First-principles data

crystal & space group & system & theory & remark & result & experiment \\
\hline
1T-CCl₂Lu₂ & - & - & r²SCAN+rVV10 & - & enthalpy of formation -1.88 eV atom⁻¹ & - \\
Au/Pd(111) & - & - & VASP (RPBE) & - & ε_d -3.05 eV; energy change of the most favourable swap with the second atomic layer 0.18 eV; height of OH above the scaling line 0.16 eV; oxygen reduction overpotential 0.857 V & - \\
LiNb₂Se₄ & P-3m1 & (0001) surface plane & r2SCAN meta-GGA & - & γ_surf 0.05 J/m² & - \\
0.92 µm of GaAs, doped to 1e15 cm⁻³ & - & - & golden-rule ionisation rates on PBE orbitals with energies matched to HSE06 & - & threshold for impact ionisation by electrons 3.29 eV & - \\
P₂Pd₂Rb & I4/mmm & - & DFT (PBE) & - & mean atomic volume 23.4 Å^3/atom & - \\
AcBCNi & P4/nmm & (001) surface plane & RPBE & - & RPBE-calculated nitrogen adsorption energy ΔE_N* -0.99 eV; RPBE-calculated oxygen adsorption energy ΔE_O* -0.60 eV; RPBE adsorption energy of N relative to that of O -0.39 eV & - \\
IrB2 & I4/mmm & - & r²SCAN+rVV10 & - & enthalpy of formation -0.02 eV atom⁻¹ & - \\
C in Al17Ga19N36 & - & - & VASP (PBE+U) & - & energy of the defect level above the VB edge 1.218 eV; barrier to non-radiative hole capture 0.417 eV; deep-level transient spectroscopy (DLTS) peak temperature 588 K; luminescence photon energy 2.57 eV & - \\
KLuO2 & R-3m & - & r2SCAN meta-GGA & - & total magnetic moment per atom 0.00 μB per atom & - \\
LaSm3Bi8O18 & P1 & - & r2SCAN meta-GGA & 4f levels left out & calculated VBM–CBM gap 1.65 eV & - \\
calcium chloride iodide (CaICl) & P4/nmm & - & r2SCAN meta-GGA & - & total magnetic moment per atom 0.00 μB per atom & - \\
lanthanum platinum borocarbide (LaPt₂B₂C) & I4/mmm & (112) surface plane & r2SCAN meta-GGA & - & E_vac − E_F 3.73 eV & - \\
Th5Sn4 & P63/mcm & - & DFT (PBE) & - & mass per unit volume 10.10 g/cm³; energy relative to the most stable decomposition products -47 meV per atom; cohesive energy of the solid 5.49 eV atom⁻¹; density of states at the Fermi level 0.81 per eV per atom & - \\
Pd3In/Rh(111) at +1.5% strain, 170 °C & - & - & RPBE harmonic vibrations & - & metal–CO stretching frequency for on-top CO 408 cm⁻¹ & - \\
BaGaPt & P2₁3 & - & DFT (PBEsol) & - & mean atomic volume 26.3 Å^3/atom & - \\
Ge with 42% Si, doped with 10^19.3 cm⁻³ Ga, grown at 900 °C & - & - & VASP (PBEsol with hybrid band edges) & - & log10 p (cm^-3) 19.30; log10 dopant solubility [cm^-3] 20.33; μ − μ_sat -0.509 eV & - \\
CRh₃Sc & Pm-3m & - & r2SCAN meta-GGA & - & enthalpy of formation -0.55 eV atom⁻¹ & - \\
HoThAl4 & P6/mmm & interstitial H & r2SCAN meta-GGA & 4f moments left out & binding energy (BE) of one additional H atom 0.25 eV; partial atomic volume of a single added H atom -1.0 Å^3; net spin moment change of the simulation cell after inserting one hydrogen atom 0.00 μ_B & - \\
InAs incorporating 47% GaAs and 10^19.3 zinc atoms per cm³, grown at 600 °C with anion share 0.9 under a hydrogen pressure of 10^−1 bar and subsequently heat-treated at 400 °C & - & - & HSE (33% exact exchange) defect energies with PBEsol corrections in mass action & - & log10 p (cm^-3) 19.30; decimal logarithm of the compensation charge density in cm⁻³ 17.34 & - \\
NiSe & R-3m & - & the learned potential PET-OMATPES, at its own relaxed structure and not DFT's & - & MLIP-relaxed volume 16.91 Å^3/atom; E_f (MLIP energies, MLIP-relaxed geometries) -0.210 eV atom⁻¹; ML-potential decomposition energy (negative if stable, all structures relaxed with the same potential) 119 meV per atom & NiSe (P63/mmc): volume 15.51 Å³/atom (diffraction); NiSe (phase not stated): formation enthalpy -74.893 kJ/mol \\
Si(111) functionalized with 1/3 ML each of CH₃, H and SH under +2% strain & - & - & our DFT code (LDA) & - & energy change upon grafting -0.0903 eV per site; electron affinity χ_s 4.24 eV & - \\
Cu₈HSb₂V₂ & P4/mmm & - & r2SCAN meta-GGA & - & enthalpy of formation 0.01 eV atom⁻¹ & - \\
EuMg2Sb2 & P-3m1 & face: (0 0 1) & PET-OMat, on slabs that it relaxed and DFT didn't & - & Wulff-averaged surface energy from slabs optimized solely with a machine-learned force field 0.40 J/m²; area fraction of the dominant facet family in the Wulff shape (slabs relaxed by MLIP only) 91 %; flatness of the equilibrium crystal shape from slabs relaxed only with a machine-learned interatomic potential 1; Wulff shape elongation (slabs relaxed with an MLIP only) 1.11; sphericity Ψ of the Wulff construction from MLIP-relaxed slabs without DFT relaxation 0.83; {001} area fraction of the Wulff shape (slabs relaxed by MLIP only) 9 % & - \\
Al₈Ba₃Mg & P4/mmm & - & r2SCAN meta-GGA & - & enthalpy of formation -0.23 eV atom⁻¹ & - \\
Rh overlayer on Ru(0001) & - & - & our DFT code (PBE) & - & ε_d -2.10 eV; energy change of the most favourable swap with the second atomic layer 0.35 eV; oxygen reduction overpotential 1.29 V; hydrogen evolution overpotential 0.25 V & - \\
β-GaO(OH) & Pmn21 & - & r2SCAN meta-GGA & - & E_b (hydrogenic donor) 36.34 meV; effective donor Bohr radius a_D 16.2 Å; static relative permittivity ε_r screening a point charge 12.1 & - \\
GeI₂La₂ & P-3m1 & - & HSE06 hybrid DFT & - & calculated VBM–CBM gap 0.65 eV & - \\
Pb3CdF8 & Pm-3m & - & r2SCAN meta-GGA & - & total magnetic moment per atom 0.00 μB per atom & - \\
zinc dichloride (ZnCl₂) & R-3m & (0001) surface plane & band alignment in G0W0 (on r²SCAN's bands) & - & IP (G0W0) 9.61 eV; electron affinity χ of the lowest-energy surface from G_0W_0 2.86 eV & - \\
junction formed from 80 nm of Ge containing 5×10¹⁹ P atoms/cm³ over 1×10¹⁶ Al atoms/cm³ by a drive-in of 500 s at 560 °C & - & - & VASP (LDA) & - & active surface doping concentration 1.80 10¹⁹ cm⁻³ & - \\
Ba in 10 nm of Ga24In12N36 & - & - & HSE06 with charge correction, with the valence edge from PBE+U shifted to HSE06 & - & energy of the defect level above the VB edge 1.072 eV & - \\
sodium molybdate (Na₂MoO₄) & Cmcm & - & DFT (PBEsol) & - & mass per unit volume 3.25 g/cm³ & Na2MoO4 (cubic, H1_1 type, Fd-3m): density 3.6 g/cm³ \\